formula, space group, case, functional, remark, result, experiment
Ga4PNSb2, #25, -, GGA-PBEsol, -, DOS near E_F (about ±0.2 eV) 0.195 states/eV per atom, -
Cs2NaLiZn2Se4, #21, -, GGA-PBEsol, -, lowest zone-centre optic mode frequency (negative when imaginary) 45.48 cm⁻¹, -
zinc silicon nitride, #156, +1.5% uniaxial strain along [11-20], MACE-MPA-0 (machine-learned potential), -, mean atomic volume 10.9 A^3/atom, -
Pb4SSe3, #47, -, r²SCAN, -, lowest zone-centre optic mode frequency (negative when imaginary) -47.31 cm⁻¹, -
Zr-Cr-Au compound Zr2CrAu, #225, -, HSE06, "doubtful: a missing or small moment may come from starting with too little spin, or none", DOS near E_F (about ±0.2 eV) 0.921 states/eV per atom; average Fermi velocity 3.230 10⁵ m/s; Hill shear modulus 43.20 GPa; VRH Young's modulus 118.1 GPa; second-order elastic constant C11 211.2 GPa; second-order elastic constant C12 115.2 GPa, -
strontium pyrotantalate, #63, -, r²SCAN, -, distance from Sr to its farthest first-shell neighbor 2.856 angstrom, -
Cs2AgAuCd2Se4, #12, -, GGA-PBEsol, -, electron band mass 0.26 m_0, -
Cu3GeS4, I-42m, -, MACE-MPA-0 (machine-learned potential), -, E_form -0.35 eV per atom, -
wurtzite zinc telluride, -, +1% biaxial strain in the (11-20) plane, GLLB-SC, -, theoretical smallest direct gap 1.724 eV, "ZnTe (P63mc): band gap 2.3 eV (nanostructure, micro-photoluminescence of single nanowires at room temperature)"
SrGeF6, Fm-3m, -, GGA-PBEsol, -, electron band mass 0.66 m_0, -
BiSbSe3, #10, -, PET-MAD-S 1.6+D3(BJ) (machine-learned potential), -, mean atomic volume 27.9 A^3/atom, -
AlIn2P3 (aluminum indium phosphide), #182, -, PET-OMat-S (machine-learned potential), -, E_form 0.00 eV per atom, -
IrGe2 (iridium germanide), #191, -, rVV10, doubtful, average Fermi velocity 5.223 10⁵ m/s, -
Sr2CuZn, R3m, -, OFR2, -, DOS near E_F (about ±0.2 eV) 0.698 states/eV per atom; average Fermi velocity 4.888 10⁵ m/s, -
Ge3Pb3C2, #25, -, r²SCAN+SOC, -, DOS near E_F (about ±0.2 eV) 0.283 states/eV per atom, -
TaCuGe2 (tantalum copper germanide), #123, -, PET-OMAD-S (machine-learned potential), -, lowest zone-centre optic mode frequency (negative when imaginary) 103.0 cm⁻¹, -
CdZn3O4 (cadmium zinc oxide), #25, -, GGA-PBEsol, -, Θ_D (elastic) 330.5 K, -
Co3Ni5, P2/m, -, HISS, doubtful: the cell isn't fully relaxed, DOS near E_F (about ±0.4 eV) 0.270 states/eV per atom; spin polarisation of the electronic states near the Fermi level -20.30 %; largest atomic spin magnetic moment 2.082 Bohr magnetons, -
La3LuO6 (lanthanum lutetium oxide), #156, -, r²SCAN+D3(BJ), -, theoretical smallest direct gap 4.380 eV, -
Sc-Rh-Ni-Cd compound ScRhNiCd, #216, -, GGA-PBEsol, -, DOS near E_F (about ±0.2 eV) 0.588 states/eV per atom; average Fermi velocity 3.483 10⁵ m/s, -
Zr-Mo-V compound ZrMoV4, #216, -, GGA-PBEsol, -, lowest zone-centre optic mode frequency (negative when imaginary) 174.0 cm⁻¹; electron-phonon coupling strength λ 0.939; average distance an electron travels between collisions at 300 K 1.556 nm, -
In2BP3, #119, -1.5% biaxial strain in the (001) plane, M11, -, theoretical electronic band gap 5.41 eV, -
Ti4InGeN2, P-6m2, -, PET-OMat-S (machine-learned potential), -, mean atomic volume 13.8 A^3/atom, -
FeSnSi (iron tin silicide), #139, -, HSE06, doubtful, Hill shear modulus 44.96 GPa; VRH Young's modulus 115.8 GPa; highest Gamma-point phonon wavenumber of the calculated cell 337.0 cm⁻¹; mixing energy relative to FeSi2 and FeSn2 in the P4/mmm structure 77.19 meV per atom; polycrystalline Poisson's ratio ν (Hill average) 0.288; polycrystalline longitudinal sound velocity 4.782 km s⁻¹, -